First-principles data

DFT (PBEsol) gives trigonal VSiC2 in P3m1 a V/N of 10.9 Å³/atom.
DFT (PBEsol) gives cubic Ba2PbSnO6 in Fm-3m (under 6 GPa pressure) a V/N of 14.2 Å³/atom.
PBE+D3(BJ) predicts that cubic ordered Ga0.25In0.75N in P-43m has a V/N of 14.8 Å³/atom.
MACE-MPA-0 (machine-learned potential) gives orthorhombic ordered Ga1.5Al0.5NAs in Cmm2 ((001) biaxial strain, ε = +2%) (remark: doubtful: it relaxed to a cell whose proportions differ from the given one's by over 8%) a V/N of 16.9 Å³/atom.
PET-OMat-S (machine-learned potential) predicts that rhombohedral ordered Sn0.5Ge0.125Si0.375 in R3m ((0001) biaxial strain, ε = +0.5%) has a V/N of 28.5 Å³/atom.
DFT-LDA gives monoclinic Si2CO6 in C2 a V/N of 9.9 Å³/atom.
PBE+D3(BJ) predicts that hexagonal Mo3TaS8 in P-6m2 has a V/N of 17.6 Å³/atom.
DFT-LDA gives orthorhombic ordered Ba0.5Sr0.5RuO3 in Imm2 ((001) biaxial strain, ε = +2%) a V/N of 12.2 Å³/atom.
GFN1-xTB (tight binding) predicts that trigonal ordered In0.25Ga0.25Al0.5P in P3m1 (ordered P3m1 structure with 40% unlike-atom pairs) has a V/N of 22.7 Å³/atom.
DFT-LDA gives orthorhombic ordered Ca0.5Sr0.5TiO3 in Amm2 a V/N of 11.3 Å³/atom.
DFT (PBEsol) predicts that HfZrO4 in I-4m2 has a V/N of 14.1 Å³/atom.
rigid-ion Morse (force field) predicts that cubic MgNiCr4O8 in F-43m ((111) biaxial strain, ε = +2.4%) has a V/N of 10.8 Å³/atom.
SCAN predicts that GaN (gallium nitride) has a V/N of 11.4 Å³/atom. In the lab, it shows a volume of 11.52 Å³/atom (diffraction).
DFT (PBEsol) gives orthorhombic InGaAlSb3 in Imm2 a V/N of 30.8 Å³/atom.
PET-MAD-S 1.6 (machine-learned potential) gives hexagonal TaSnS2 in P6_3/mmc a V/N of 21.1 Å³/atom. Experiment gives it a volume of 20.49 Å³/atom (diffraction).
DFT (PBE) gives tetragonal SeO2 (selenium dioxide) in P4_32_12 a V/N of 16.6 Å³/atom. In the lab, SeO2 (P42/mbc) shows a volume of 14.75 Å³/atom (286 K, diffraction).
r2SCAN meta-GGA gives tetragonal LaNi2Sn2 in I4/mmm (under 8 GPa pressure) a V/N of 19.4 Å³/atom.
rVV10 predicts that hexagonal BN (boron nitride) in P6_3/mmc ((0001) biaxial strain, ε = -0.5%) has a V/N of 9.1 Å³/atom. Measurements on unstrained BN (P63/mmc) find a volume of 9.04 Å³/atom (diffraction).
PET-OMat-S (machine-learned potential) gives cubic Sr2TiFeO6 in Fm-3m a V/N of 12.2 Å³/atom.
rev-vdW-DF2 gives In4Se3S in Cm a V/N of 29.0 Å³/atom.
PBE+D3(BJ) gives trigonal BaI2 (barium iodide) in P-3m1 a V/N of 50.1 Å³/atom. In the lab, BaI2 (Pnma) shows a volume of 42.18 Å³/atom (diffraction).
r2SCAN meta-GGA gives A15 Mo3Ga in Pm-3n a V/N of 15.1 Å³/atom. In the lab, it shows a volume of 15.05 Å³/atom (35 K, diffraction).
DFT (PBE) gives C14 HfAl2 in P6_3/mmc ((0001) biaxial strain, ε = -0.8%) a V/N of 17.2 Å³/atom.
DFT (PBE) gives B2 PdIn ((001) biaxial strain, ε = +3%) a V/N of 18.4 Å³/atom.